MACE-MPA-0 (machine-learned potential) predicts that Al1 As1 Ga1 N1 (No. 25) (remark: doubtful: it relaxed to a cell whose proportions differ from the given one's by over 8%) has an atomic volume of 16.2 Å^3/atom.

PBEsol gives ScTaAl2 (Pmn21) (-2% biaxial strain in the (001) plane) an atomic volume of 18.0 Å^3/atom.

PBEsol predicts that ordered MnSe0.5Te0.5 (No. 156) (remark: not the ground state) has an atomic volume of 27.5 Å^3/atom.

LDA predicts that Fe1 Ge1 Sn1 (No. 46) (↑↓↑↓ spin stacking of (110) planes) has an atomic volume of 15.6 Å^3/atom.

PET-OMAD-S+D3(BJ) (machine-learned potential) gives Mg4H2O5 (P-3m1) an atomic volume of 8.3 Å^3/atom.

PBE gives Cd4 Hg2 S1 Se5 (No. 156) an atomic volume of 29.6 Å^3/atom.

Measurements on LiCl (Fm-3m) find a volume of 17.00 Å³/atom (diffraction). rev-vdW-DF2 predicts that zincblende lithium chloride has an atomic volume of 20.5 Å^3/atom.

PET-OMat-S (machine-learned potential) gives Ag3 Ni2 (No. 164) an atomic volume of 16.4 Å^3/atom.

Stillinger-Weber (force field) gives Cd2Zn3S3Se2 (R3m) (+1.6% biaxial strain in the (0001) plane) an atomic volume of 23.5 Å^3/atom.

rev-vdW-DF2 gives Al1 As2 B4 N3 (No. 8) (pressurized to 1 GPa) an atomic volume of 12.8 Å^3/atom.

Measurements on MnAs (Pnma) find a volume of 16.73 Å³/atom (diffraction). MACE-MPA-0 (machine-learned potential) predicts that manganese arsenide (MnAs) (No. 194) (input structure: wurtzite (B4)) (remark: not the ground state) has an atomic volume of 20.9 Å^3/atom.

PBEsol predicts that Bi1 F6 Zn1 (No. 148) (-1.2% uniaxial strain parallel to [0001]) has an atomic volume of 16.1 Å^3/atom.

PBEsol gives EuGeN2 (P3m1) (+2% biaxial strain in the (0001) plane) an atomic volume of 15.6 Å^3/atom.

PBE predicts that ordered Sn0.1Si0.4Ge0.5 (No. 8) (+4.5% uniaxial strain parallel to [001]) has an atomic volume of 24.1 Å^3/atom.

GFN1-xTB (tight binding) predicts that CuPt-ordered Ga0.5Al0.5As (No. 160) (+1.2% uniaxial strain parallel to [0001]) has an atomic volume of 23.0 Å^3/atom.

PBE predicts that Co1 Ni1 Si4 (No. 166) (-1.6% (0001) biaxial strain) has an atomic volume of 12.9 Å^3/atom.

PET-MAD-S 1.6 (machine-learned potential) predicts that double perovskite cesium sodium lanthanum chloride has an atomic volume of 33.1 Å^3/atom.

PBE predicts that Al7 Co1 Ti4 (No. 44) (-1.5% (001) biaxial strain) has an atomic volume of 15.1 Å^3/atom.

PBE+D3(BJ) gives Hf1 S4 Sn1 (No. 10) (-1.5% (100) biaxial strain) an atomic volume of 21.8 Å^3/atom.

LDA predicts that O4 Sb2 Se1 (No. 12) (pressurized to 6 GPa) has an atomic volume of 20.0 Å^3/atom.

PBEsol predicts that O3-NaTiO2 has an atomic volume of 10.4 Å^3/atom.

r2SCAN+D3(BJ) predicts that BiSbTe3 (P3m1) (at 0.5 GPa) has an atomic volume of 33.2 Å^3/atom.

PBE gives MnFePd2 (I-4m2) (remark: not the ground state) an atomic volume of 14.5 Å^3/atom.

PBE+U gives Fe1 Li1 Na1 O2 (No. 36) an atomic volume of 12.6 Å^3/atom.

PBE gives Ga1 La2 O6 Sc1 (No. 225) an atomic volume of 12.7 Å^3/atom.

In experiments on TlSe (I4/mcm), the volume is 28.02 Å³/atom (diffraction). r2SCAN gives thallium monoselenide (TlSe) (No. 225) an atomic volume of 27.2 Å^3/atom.

MACE-MPA-0 (machine-learned potential) predicts that Ga1 Ge1 La1 (No. 187) has an atomic volume of 23.5 Å^3/atom.

PBE+U predicts that F3 Fe3 N1 O4 (No. 146) has an atomic volume of 16.5 Å^3/atom.

PBE predicts that Cd2 Li1 Pd2 Y3 (No. 166) has an atomic volume of 24.1 Å^3/atom.

In experiments on unstrained Co (Fm-3m), the volume is 11.13 Å³/atom (291 K, diffraction). EAM (force field) gives Co (Fm-3m) (+2.4% biaxial strain in the (001) plane) an atomic volume of 11.5 Å^3/atom.

PBEsol gives Cd2 S1 Se2 Zn1 (No. 8) (+1% (100) biaxial strain) an atomic volume of 25.2 Å^3/atom.

PBE predicts that Ir1 O4 Ti1 (No. 65) has an atomic volume of 10.9 Å^3/atom.